Simulation summary

With r2SCAN meta-GGA, we obtain for K2Y2Si2SeS7 (P1) an enthalpy of mixing ΔH_mix from the P21 end members KYSiS4 and KYSiSe4 of 3.202 meV per atom.

With HSE06 hybrid DFT, we obtain for a (110)-oriented orthorhombic dicobalt silicide surface (4.4 Å film) a DOS near EF (about ±0.2 eV) of 0.159 states/eV per atom, a spin polarisation near the Fermi level of 43.95 % and a largest on-site spin moment of 1.881 μB.

With r2SCAN meta-GGA, we obtain for Fe at the vanadium position (site 4 of 4) in V15Ru (Pm-3m) (1 in 30) a unit-cell edge length a of 5.940 angstrom, an avg. dopant–NN distance (8 neighbors) of 2.530 angstrom and an atomic volume change ΔΩ/Ω0 of -0.997 %.

Calculations on a (0001)-oriented ScPt2Zn2Ga2 surface (R-3m) (13.8 Å film) with PET-MAD-S 1.6 (machine-learned potential) yield a surface energy of 1.22 J m-2.

Calculations on Zr at the Ti position in TiNbGaAl (Pmmm) (1 in 8) with r2SCAN meta-GGA yield a DOS near EF (about ±0.4 eV) of 0.514 states/eV per atom.

With MS1, we obtain for Sn at the As position in BiAsSe (Pnma) (1 in 8) (remark: doubtful: it includes the strain energy of another functional's geometry) a substitutional energy of 0.37 eV.

With DFT (PBEsol), we obtain for a (11-20)-oriented Ti4AuGaC2 surface (P-6m2) (6.1 Å film) a theoretical electronic band gap of 0.00 eV.

With HISS, we obtain for GdYSc2O6 (Pmn21) a net magnetic moment μ of 0.70 Bohr magnetons per atom.

Calculations on a (010)-oriented SrMgH4 surface (Cmc21) (6.6 Å film) with HSE06 hybrid DFT yield a surface energy of 0.31 J m-2.

Calculations on Zn at the Ga position in InGeGaTe3 (P3m1) (1 in 4) with DFT-LDA yield a DOS near EF (about ±0.4 eV) of 0.372 states/eV per atom.

Calculations on Ag at the Zn position (site 1 of 3) in Ca2PdZn4Si3 (P-4m2) (1 in 12) with r2SCAN meta-GGA yield a unit-cell edge length a of 4.094 angstrom, a c of 10.66 angstrom, an avg. dopant–NN distance (4 neighbors) of 2.566 angstrom and an atomic volume change ΔΩ/Ω0 of 0.760 %.

With WC, we obtain for La2Pt4Al3Si (P-4m2) a DOS near EF (about ±0.4 eV) of 0.607 states/eV per atom.

Calculations on Li2CdSiTe2Se2 (C2) with r2SCAN meta-GGA yield a theoretical electronic band gap of 1.91 eV.

With DFT (PBEsol), we obtain for Cl substituting for Br in vacancy-ordered double perovskite Cs2TeBr6 (Fm-3m) (1 in 24) a theoretical largest energy gap near the Fermi level of 1.903 eV and a theoretical gap between the highest occupied and lowest unoccupied levels of 1.903 eV. In the lab, undoped Cs2TeBr6 (Fm-3m) shows an optical gap of 1.9 eV (powder, absorption edge).

Calculations on the (001) surface of BaAg2HfSe4 (I222) (12.7 Å film) with HSE03 yield a theoretical electronic band gap of 1.94 eV.

With PET-MAD-S 1.6+D3(BJ) (machine-learned potential), we obtain for RaSr2F6 (I4/mmm) (remark: without LO-TO splitting) a top zone-centre optical mode of 338 cm-1.

With HSE03, we obtain for a (101)-oriented IrRh4Al5 surface (P4/mmm) (11.7 Å film) (remark: doubtful: it includes the strain energy of another functional's geometry) a surface energy of 2.76 J m-2.

With optB88-vdW, we obtain for a neutral Hf vacancy defect (site 1 of 3) in Hf5CuZn4 (P4/mmm) (40-atom cell) a DOS near EF (about ±0.4 eV) of 0.818 states/eV per atom.

With r2SCAN meta-GGA, we obtain for copper diphosphide (P21/c) an average volume per atom of 15.9 Å³/atom. Measurements on it find a volume of 16.14 Å³/atom (diffraction).

Calculations on a (110)-oriented TaRhAl2 surface (P4/mmm) (16.5 Å film) with DFT (PBEsol) yield a DOS near EF (about ±0.2 eV) of 0.451 states/eV per atom.

With DFT (PBEsol), we obtain for BSi2P (I-42d) a B0 of 124 GPa.

Calculations on a neutral O vacancy defect in Zn-kapellasite (H6Cu3ZnO6Cl2) (36-atom cell) with r2SCAN meta-GGA yield a total magnetic moment per cell of 4 μB and a largest on-site spin moment of 0.704 μB.

With rev-vdW-DF2, we obtain for a (101)-oriented RuRh2Ga3 surface (P4/mmm) (8.5 Å film) (remark: doubtful: it includes the strain energy of another functional's geometry) a surface energy of 2.23 J m-2.

Calculations on the (010) surface of InGaBP3 (Cm) (5.5 Å film) with DFT (PBEsol) yield a surface energy of 0.84 J m-2.